First-principles data

Task: estimate the DFT (PBEsol) result for ZrNb7 (space group P2/m).
Answer: density of states within about 0.2 eV of the Fermi level 1.559 states/eV per atom

Q: What does DFT (PBEsol) give for SnO2 (space group C2) (-2% biaxial strain parallel to (001))?
A: The volume is 26 Å³ per atom.
Experiment gives unstrained SnO2 (P42/mnm) a volume of 11.91 Å³/atom (diffraction).

Task: estimate the DFT (PBE) result for Ti3PtSi4 (space group Pm) ((001) plane strained biaxially by +3%, remaining dimensions unchanged).
Answer: density of states within about 0.2 eV of the Fermi level 0.660 states/eV per atom, energy relative to the unstrained cell 26.74 meV/atom and mean in-plane stress, positive in tension 8.822 GPa

Task: estimate the DFT-LDA result for trigonal Se (space group P3121) (+2% biaxial strain in the (0001) plane) (remark: doubtful: it relaxed to a cell whose proportions differ from the given one's by over 8%; without LO-TO splitting).
Answer: highest zone-center phonon 202 cm⁻¹
When unstrained Se (trigonal, P3121) is measured, the highest zone-centre phonon is 237 cm⁻¹ (A1 Raman).

Task: estimate the DFT (PBEsol) result for L11 PtCu (space group R-3m).
Answer: density of states within about 0.2 eV of the Fermi level 0.419 states/eV per atom and mean Fermi velocity 7.483 10⁵ m/s

Task: estimate the r2SCAN meta-GGA result for Cd3Sn2ZnO6 (space group P4mm).
Answer: calculated band gap 0.0 eV

Q: What does r2SCAN meta-GGA give for TaWN2 (space group Pmm2) (remark: without LO-TO splitting)?
A: The highest zone-center phonon is 603 cm⁻¹.

Task: estimate the PBE0@PBE result for a 2D sheet of CdCl2.
Answer: calculated band gap 6.2 eV

Q: What does DFT (PBEsol) give for CaB2SnO6 (space group R-3) (-1.5% biaxial strain parallel to (10-10))?
A: The calculated band gap is 3.7 eV.

Q: What does rev-vdW-DF2 give for RbO4Cl (space group F-43m) (using the CsO4Cl cell parameters)?
A: The calculated band gap is 4.5 eV.

Task: estimate the r2SCAN meta-GGA result for Ge2SiN4 (space group Cc) (under +3.38% shear between [010] and [001]).
Answer: calculated smallest direct gap 3.208 eV

Q: What does DFT (PBEsol) give for WVSe4 (space group P21/c) (ISPIN = 1)?
A: The volume is 19 Å³ per atom.

Q: What does GW (G₀W₀@PBEsol) give for ferroelectric LiNbO3 (space group R3c) (-3% uniaxial strain along [1-100])?
A: The calculated band gap is 5.2 eV.
In experiments on unstrained LiNbO3 (R3c), the optical gap is 3.91 eV (UV absorption edge at an absorption coefficient of 20 cm-1).

Task: estimate the AM05 result for HfTaMoSi6 (space group P2) (+1.2% biaxial strain parallel to (100)).
Answer: density of states within about 0.2 eV of the Fermi level 0.295 states/eV per atom

Task: estimate the PET-OMAD-S (machine-learned potential) result for TaV2WCN3 (space group P3m1).
Answer: formation energy -0.8 eV per atom

Task: estimate the rSCAN result for HfZr3O8 (space group Amm2) (+1% biaxial strain parallel to (010)).
Answer: electron effective mass 0.90 electron masses

Q: What does r2SCAN meta-GGA give for PbWS3Se (space group P3m1) (under 3 GPa pressure)?
A: The density of states within about 0.2 eV of the Fermi level is 0.562 states/eV per atom.

Q: What does DFT (PBEsol) give for a 2D sheet of In2SeS?
A: The lowest optical phonon at the zone centre (negative if imaginary) is 39.53 cm⁻¹.

Q: What does PET-OMat-S+D3(BJ) (machine-learned potential) give for ScSn2BiO6 (space group Imm2) (-3% biaxial strain parallel to (001))?
A: The volume is 15 Å³ per atom.

Q: What does PBE+U give for Eu2Ni5C3 (space group P4/mbm)?
A: The volume is 14 Å³ per atom.

Task: estimate the DFT (PBE) result for h-MgO (space group P63/mmc) (-1.6% biaxial strain parallel to (11-20)).
Answer: lattice constant a 3.491 Å, lattice constant c 4.163 Å, density 2.997 g/cm³, mean distance to the nearest neighbour 2.031 Å, shortest distance from Mg to its first shell of neighbours 2.031 Å and longest distance from Mg to its first shell of neighbours 2.081 Å
In the lab, unstrained MgO (periclase, Fm-3m) shows a density of 3.6 g/cm³ (298 K).

Task: estimate the SCAN result for Mo3Ni (space group Pm-3m) (remark: doubtful: it includes the strain energy of another functional's geometry).
Answer: formation energy 0.2 eV per atom

Task: estimate the DFT-LDA result for GeSiP2 (space group P3m1).
Answer: volume 22 Å³ per atom

Q: What does PBE+D3(BJ) give for Li3Ag3Cl5Br (space group P3m1)?
A: The calculated band gap is 1.6 eV.

Q: What does MS2 give for MgScSe2I (space group I-4m2) (remark: doubtful: it includes the strain energy of another functional's geometry)?
A: The formation energy is -1.3 eV per atom.

Task: estimate the WC result for TaNiGeSi (space group Pmn21).
Answer: density of states within about 0.2 eV of the Fermi level 0.674 states/eV per atom

Q: What does HSE06@PBE give for Ca2ZnN2 (space group I4/mmm) (+2.4% biaxial strain parallel to (001))?
A: The calculated smallest direct gap is 2.087 eV.
Experimentally, unstrained Ca2ZnN2 (crystalline Ca2ZnN2, I4/mmm) has a smallest direct gap of 1.9 eV (powder).

Task: estimate the PET-OMat-S (machine-learned potential) result for Ga3In3N4As2 (space group Cm) (remark: without LO-TO splitting).
Answer: highest zone-center phonon 552 cm⁻¹

Task: estimate the DFT (PBE) result for BePbSSe (space group R3m) (remark: doubtful: it relaxed to a cell whose proportions differ from the given one's by over 8%).
Answer: volume 29 Å³ per atom

Q: What does DFT (PBEsol) give for Nb2CN (space group P4/mmm)?
A: The volume is 11 Å³ per atom.

Q: What does DFT (PBEsol) give for PbSrPt2O6 (space group P-6m2) (remark: doubtful)?
A: The hole mass (harmonic mean over directions) is 2.059 m_e.

Q: What does PBE+D3(BJ) give for demicheleite-(Cl) (BiSCl) (-3% strain applied along the [010] axis)?
A: The electron effective mass is 0.69 electron masses.